formula	space group	case	method	remark	result	experiment
SrGdZn2Ga2	P-3m1, no. 164	-	PBEsol	-	elastic tensor component C13 29.45 GPa; elastic tensor component C33 73.08 GPa; elastic tensor component C44 30.29 GPa; maximum spin magnetic moment on a single atom 6.946 Bohr magnetons; Poisson's ratio (Voigt–Reuss–Hill average) 0.210; longitudinal sound speed in the polycrystalline material 4.084 km s⁻¹	-
NaCl-type AgI	-	-	HSEsol	-	calculated bandgap energy 1.48 eV	AgI (cubic): band gap 2.8 eV
CuGaSSe	I212121, no. 24	on the lattice of CuInSSe	HSE06	-	calculated bandgap energy 1.22 eV	unstrained CuGaSSe (I-42d): optical gap 1.92 eV (temperature not clearly stated, probably 77 K, absorption)
BaTe	Pm-3m, no. 221	-0.5% biaxial strain in the (001) plane	PET-OMAD-S (machine-learned potential)	-	average volume per atom 36.1 Å³/atom	unstrained BaTe (Fm-3m): volume 42.62 Å³/atom (diffraction)
TiGa2Al3	P-4m2, no. 115	-	r2SCAN	-	average volume per atom 16.6 Å³/atom	-
HgGeS	P3m1, no. 156	-2.4% biaxial strain in the (0001) plane	rVV10	-	average volume per atom 25.9 Å³/atom	-
Ni2AlSi2	P-3m1, no. 164	-	HISS	-	calculated bandgap energy 0.00 eV	-
Y3Fe2Cd	P4/mmm, no. 123	-	r2SCAN	doubtful: it relaxed to a cell whose proportions differ from the given one's by over 8%	DOS within ~0.2 eV of EF 0.918 states/eV per atom; spin polarization P close to the Fermi level -12.89 %; isotropic shear modulus μ (Hill approximation) 31.41 GPa; E_Hill 80.27 GPa; elastic tensor component C11 90.94 GPa; elastic tensor component C12 50.91 GPa	-
Zr2InN MAX phase	-	-	r²SCAN+SOC	-	DOS within ~0.2 eV of EF 0.403 states/eV per atom	-
InGaTe3	Cmc21, no. 36	+4.5% uniaxial strain along [100]	HSE06+D3(BJ)	-	average volume per atom 30.6 Å³/atom	-
La2Rh2AlSi	P4mm, no. 99	-	PET-OMat-S (machine-learned potential)	-	enthalpy of formation -0.85 eV/atom	-
hcp Rh	P63/mmc	-	PBEsol	-	average volume per atom 13.6 Å³/atom	Rh (Fm-3m): volume 13.75 Å³/atom (diffraction)
BaGeAs2O8	C2/m	+1% biaxial strain in the (001) plane, other dimensions held	DD-r²SCANH	-	calculated smallest direct gap 7.082 eV	-
Ca3Ag	Pm-3m, no. 221	-	r2SCAN	-	enthalpy of formation 0.00 eV/atom	-
Mo3Pb	Pm-3n	on the lattice of Mo3Sn	HSE06	without LO-TO splitting	maximum zone-center phonon frequency (no LO-TO splitting) 236 cm^-1	-
In4NPAs2	P-4m2	-	HSE06	doubtful: the run may have ended in a false, metastable or unconverged electronic or spin state	calculated bandgap energy 0.17 eV	-